tavorite Fe(SO4)F (space group C2/c, #15) by HSE06 -> computed smallest direct gap 3.89 eV
Sr2ScGaO5 (space group Ima2, #46) by r²SCAN -> energy separation ΔE to the next valence band 0.04 eV
IrZn2Ga (space group P6_3/mmc, #194) by r²SCAN -> mean Bader effective charge QB of Ir -1.39 e, mean Bader effective charge QB of Zn 0.42 e, mean Bader effective charge QB of Ga 0.55 e
C7H10BrNO4S (space group P-1, #2) by r2SCAN+rVV10 -> 2p orbital population per C atom (occupied states) 2.8, barycentre of the filled part of the C 2p band referenced to the valence band edge Ev -4.41 eV, 1s orbital population per H atom (occupied states) 0.6, barycentre of the filled part of the H 1s band referenced to the valence band edge Ev -5.92 eV, 2p orbital population per O atom (occupied states) 4.9, barycentre of the filled part of the O 2p band referenced to the valence band edge Ev -3.80 eV
Y4Al3Sn (space group Pmm2, #25) by r²SCAN -> E_f -0.6 eV/atom
SrSn4 (space group Cmcm, #63) by r²SCAN -> computed Eg (with SOC) 0.00 eV [experiment: band gap = 0 eV (a metal, no gap)]
C14H14F6N2O6S2 (space group P-1, #2) by r2SCAN+rVV10 -> H–N nearest-neighbor distance 1.04 Å, C–H nearest-neighbor distance 1.08 Å, C–F nearest-neighbor distance 1.34 Å, C–N nearest-neighbor distance 1.34 Å, nearest-neighbour C–C distance 1.37 Å, O–S nearest-neighbor distance 1.45 Å
CaGe3Se4 (space group Pm, #6) by r2SCAN+rVV10 -> mean Bader effective charge QB of Ca 1.48 e, mean Bader effective charge QB of Ge 0.70 e, mean Bader effective charge QB of Se -0.90 e
Y2Fe2Ir3B4 (space group Fmmm, #69) by r²SCAN -> computed Eg (with SOC) 0.00 eV
Sr3Al4O9 (space group P-1, #2) by r2SCAN shifted to the HSE06 gap -> photon energy hν at the 1 per micron onset of direct absorption 5.99 eV, computed onset–gap separation (E_onset − E_gap) 0.44 eV, photon energy hν at the 10 per micron onset of direct absorption 6.93 eV, direct contribution to the absorption coefficient at 589 nm 0.00 per μm, ideal solar cell efficiency for a 0.5 μm thick absorber with direct absorption only 0.0 %
TlSc2I6 (space group C2/m) by r2SCAN+rVV10 -> V/N 40 Å³ per atom
Rb2NaVSe4 (space group Fddd, #70) by r2SCAN+rVV10 -> magnitude of the Na quadrupole coupling constant 2.85 MHz, highest NQR transition frequency for Na 1.43 MHz, Vzz at the V nucleus 1.02 ×10²¹ V/m², EFG asymmetry parameter η at the V site 0.89, magnitude of the V quadrupole coupling constant 1.29 MHz, highest NQR transition frequency for V 0.252 MHz